DFT results

## Mg$_{3}$ZnO$_{4}$ [P4/mmm]
PBE results
volume: 9.8 Å³ per atom

## Rh$_{2}$NiCu [Cm]
LDA results
volume: 12.0 Å³ per atom

## one-dimensional long-period superstructure PdCu$_{3}$ [P4/mmm]
PBE results
volume: 12.9 Å³ per atom
measured: PdCu3 (P4mm): volume 12.61 Å³/atom (diffraction)

## Zn$_{4}$GeSiO$_{8}$ [I$\bar{4}$]
PBEsol results
volume: 11.7 Å³ per atom